formula; symmetry; method; remark; calculated band-gap energy [eV]; experiment
ZrNbO3N; P-1; DD-RSH-CAM with spin-orbit coupling; -; 3.56; -
dolomite-type barium titanium borate; No. 148; hybrid DFT (HSE06); -; 4.24; -
RbTlCdSe₃; No. 5; hybrid DFT (HSE06); -; 1.63; -
LaTa₂O₅N; No. 123; DFT (r2SCAN); -; 1.34; -
LiMg₆InS₈; No. 225; hybrid DFT (HSE06); -; 2.90; -
NdBiTeO₆; No. 19; hybrid DFT (HSE06); 4f levels left out; 4.53; -
TiSn₂O₆; No. 136; DD-r2SCANH with spin-orbit coupling; -; 4.20; -
wurtzite beryllium telluride; -; DFT (r2SCAN); -; 2.57; BeTe (F-43m): band gap = 2.8 eV (indirect)
KAsSeS; Cc; r2SCAN+rVV10; -; 1.75; -
alpha-HgS; P3121; DFT (r2SCAN); -; 1.92; band gap = 2.1 eV (cinnabar (alpha), direct)
Mg₂Zr₆N₇H; No. 225; DFT (r2SCAN); -; 0.00; -
MgGaAlO4; Imma; DD-RSH-CAM with spin-orbit coupling; -; 7.16; -
LuScSbTe; Pmma; DFT (r2SCAN); -; 0.00; -
InTa(CN2)F4; I-4m2; hybrid DFT (HSE06); -; 3.76; -
Bi₂GeS₄; No. 166; r2SCAN+D4; -; 1.00; -
MoO3; R3; DFT (r2SCAN); -; 2.49; MoO3 (α, orthorhombic): band gap = 3.0 eV (bulk, approximate value)
wurtzite BeS; P63mc; DD-RSH-CAM; -; 5.29; BeS (F-43m): band gap = 5.5 eV
Bi2Ti4O11; C2/c; hybrid DFT (HSE06); -; 3.65; optical gap = 3.24 eV (monoclinic, powder, UV-Vis diffuse reflectance)
Cu₂CdSnSe₂S₂; No. 5; hybrid DFT (HSE06); -; 0.86; -
Cs₂Ge₄O₉ (cesium tetragermanate); No. 176; r2SCANh; -; 4.53; -
CuIn; No. 194; r2SCAN+rVV10; -; 0.00; -
Cs₆K₄Pd₃Pt₂C₁₀; No. 1; hybrid DFT (HSE06); -; 2.24; -
ZrRhAs; No. 216; DFT (r2SCAN); -; 1.48; -
GdNb₃O₆; No. 182; DFT (r2SCAN); -; 1.40; -
ordered Sb₂Te₀.₅Se₂.₅; No. 11; r2SCAN+rVV10; -; 0.88; -
La₃Ti₂Ge₄N₁₁; No. 106; TASK; -; 3.69; -
y-yttrium pyrosilicate; -; DD-r2SCANH with spin-orbit coupling; -; 8.83; -
Ba₆ZrO₈; No. 225; r2SCAN+rVV10; -; 2.88; -
Zr₄TaN₇; No. 12; hybrid DFT (HSE06); -; 0.58; -
baddeleyite-type NbON; P21/c; an optimally tuned hybrid with spin-orbit coupling; -; 2.43; NbON (P21/c): optical gap = 2.1 eV (at an unstated temperature, on a film)
HfP₂O₇ (hafnium pyrophosphate); No. 14; HSEsol; -; 7.31; -
HgGe₂O₅; No. 15; hybrid DFT (HSE06); -; 2.63; -